Nb₆C₂ON₃ (space group Cm), -1.2% biaxial strain in the (001) plane by PBEsol+DMFT -> theoretical VBM–CBM gap 0.00 eV
BSeF (space group P3m1) by DD-PBE0 -> theoretical minimum direct band gap 5.502 eV
NbVN (niobium vanadium nitride) (space group P31m) by PBEsol -> average DOS within approximately ±0.2 eV of the Fermi level 0.454 states/eV per atom, G_Hill 143.9 GPa, Hill Young's modulus EH 368.2 GPa, elastic stiffness c11 462.1 GPa, elastic stiffness c12 176.1 GPa, elastic stiffness c13 191.2 GPa
AgNi₂Co₃ intermetallic (space group P4/mmm) by EAM (force field) (remark: doubtful: it relaxed to a cell whose proportions differ from the given one's by over 8%) -> G_Hill 53.59 GPa, Hill Young's modulus EH 144.0 GPa, elastic stiffness c11 237.3 GPa, elastic stiffness c12 86.12 GPa, elastic stiffness c13 139.3 GPa, elastic stiffness c33 174.0 GPa
Sr₄Bi₂O (strontium bismuth oxide) (space group I4mm) by DD-RSH-CAM+SOC -> theoretical VBM–CBM gap 1.01 eV
YScIn₂N₄ (yttrium scandium indium nitride) (space group R3̄m) by MACE-MPA-0 (machine-learned potential) -> ΔHf -0.75 eV per atom
MgTi₂Pd₃ intermetallic (space group P4/mmm), on the lattice of MgSc2Pd3 by HISS (remark: doubtful: the cell isn't fully relaxed) -> theoretical VBM–CBM gap 0.00 eV
YBO₂S (space group Cmc2₁) by PBEsol -> G_Hill 18.51 GPa, Hill Young's modulus EH 50.76 GPa, maximum phonon frequency at Γ (simulation cell) 1484 cm⁻¹, ν_VRH 0.371, longitudinal wave velocity of the polycrystalline aggregate 5.484 km/s, polycrystalline transverse sound velocity 2.485 km/s
ZrGe2 (space group Fddd) by PBEsol -> bulk resistivity at room temperature 15.1 uOhm cm; vs measured: ZrGe2 (Cmcm): resistivity = 41.5 μΩ cm
Ta2WVC2 (space group Pm) by PET-OMat-S (machine-learned potential) -> G_Hill 128.2 GPa, Hill Young's modulus EH 327.7 GPa, ν_VRH 0.278, longitudinal wave velocity of the polycrystalline aggregate 5.592 km/s, polycrystalline transverse sound velocity 3.101 km/s, θD from elastic constants 438.7 K
Ni₄Au intermetallic (space group R3̄m), at 8 GPa by HSE06 (remark: doubtful: the cell isn't fully relaxed) -> average DOS within approximately ±0.2 eV of the Fermi level 0.445 states/eV per atom, near-EF spin polarization -52.66 %, maximum site-projected spin moment 1.029 μB
ZnHgGe2O6 (space group R3) by SevenNet-l3i5+D3(BJ) (machine-learned potential) -> G_Hill 83.53 GPa, Hill Young's modulus EH 217.8 GPa, elastic stiffness c11 341.8 GPa, elastic stiffness c12 154.1 GPa, elastic stiffness c13 105.7 GPa, elastic stiffness c33 270.9 GPa
NiAs-type TiSe, -1% biaxial strain in the (11-20) plane by HSE06 -> frequency of the lowest Γ-point optical mode (negative values denote imaginary frequencies) 179.1 cm⁻¹
Y₃N₂ (yttrium nitride) (space group P3̄m1) by r2SCAN -> density 5.314 g/cm³, mean nearest-neighbour distance 2.395 Å, length of lattice vector a 3.493 Å, cell length c 8.714 Å, average distance from the Y site to the atoms in its nearest-neighbour shell 2.432 Å
Cu₂SbPS₈ (space group C2) by rVV10 (remark: without LO-TO splitting) -> maximum zone-center phonon frequency (no LO-TO splitting) 559 cm⁻¹
NaLi2LaSb2 (space group P-3m1) by r2SCAN -> average lattice thermal conductivity at 300 K 3.769 W/m-K, phonon thermal conductivity κph in the plane normal to c at 300 K 4.324 W/m-K, lattice thermal conductivity κL along c at 300 K 2.660 W/m-K, directionally averaged lattice thermal conductivity at 300 K without isotope scattering 3.801 W/m-K
CuH₂N (space group P4̄2₁m) by RPA@r²SCAN -> ΔHf 0.24 eV per atom
CoSi (space group Pnma) by GFN1-xTB (tight binding) (remark: doubtful: it relaxed to a cell whose proportions differ from the given one's by over 8%; without LO-TO splitting) -> maximum zone-center phonon frequency (no LO-TO splitting) 409 cm⁻¹; vs measured: CoSi (B20 cubic, P213): highest zone-centre phonon = 423.4 cm⁻¹ (single crystal, 40 K, inelastic neutron scattering)
Nb2IrCu (space group P4/mmm), on the lattice of Nb2IrPd by WC -> theoretical VBM–CBM gap 0.00 eV
MgZn₃Te₂SSe (space group Amm2) by r²SCAN+rVV10 -> ΔHf -0.83 eV per atom
Be₂SnZn₂Se₅ (beryllium tin zinc selenide) (space group Imm2) by HSE06 -> theoretical VBM–CBM gap 0.89 eV
Gd₃Rb₂TlS₆ (gadolinium rubidium thallium sulfide) (space group C2/m) by HSE06 -> ν_VRH 0.246, longitudinal wave velocity of the polycrystalline aggregate 3.934 km/s, polycrystalline transverse sound velocity 2.282 km/s, θD from elastic constants 249.1 K
SrBaO₄ (strontium barium oxide) (space group C2/m) by PBEsol -> theoretical minimum direct band gap 2.295 eV
Sr₂Ca₂Ru₄SiGe₃ (space group I4mm) by HSE06 -> mean atomic volume 21.9 A^3/atom